PBEsol+DMFT gives rhombohedral TiZrCN in R3m, no. 160 (under uniaxial strain of -0.8% in the [1-100] direction) a theoretical band gap of 0.00 eV.
TASK gives Sn2SeSO10 in C2 (at 3 GPa) a theoretical band gap of 4.02 eV.
LDA+U gives MgZnO2 in Pmmn a theoretical band gap of 2.92 eV. Experimentally, MgZnO2 (alloy, P63mc) has a band gap of 4.5 eV (film).
PBEsol gives trigonal Cr4ZrSe8 in P-3m1, no. 164 (spin-paired calculation) a theoretical band gap of 0.00 eV.
PBEsol gives orthorhombic SnPbS2 in Pmmm, no. 47 a theoretical band gap of 0.00 eV. In the lab, SnPbS2 (Pnma) shows an optical gap of 1.05 eV.
HSE06 gives tetragonal Pd3Al in I4/mmm, no. 139 a theoretical band gap of 0.00 eV.
HSE06 gives VSiC2 in P3m1 a theoretical band gap of 0.00 eV.
PBEsol predicts that tetragonal MnAlSn in P4/nmm, no. 129 has a theoretical band gap of 0.00 eV.
HSE06 predicts that tetragonal MgBeSi2As4 in I-4, no. 82 (-2% isotropic strain within the (001) plane) has a theoretical band gap of 1.78 eV.
r2SCANh gives Hf2SnS5Se in P3m1 (+3% biaxial strain in the (0001) plane, other dimensions held) a theoretical band gap of 1.63 eV.
HSE06 predicts that tetragonal HfZr2In in P4/mmm, no. 123 has a theoretical band gap of 0.00 eV.
GW (G₀W₀@r2SCAN) predicts that LiC2O2 in C2/m has a theoretical band gap of 5.09 eV.
r²SCAN predicts that monoclinic HfW2Sn in P2_1/m, no. 11 has a theoretical band gap of 0.00 eV.
PBEsol predicts that monoclinic Hf2S2SeTe in Cm, no. 8 (ordered, space group Cm, 50% unlike pairs) (remark: doubtful: the gap is so narrow that the bands may be crossed or inverted) has a theoretical band gap of 0.06 eV.
PBEsol gives cubic TaCoPtAl in F-43m, no. 216 a theoretical band gap of 0.00 eV.
vdW-DF-cx predicts that orthorhombic VTiTaGe3 in Imm2, no. 44 (under 15 GPa) has a theoretical band gap of 0.00 eV.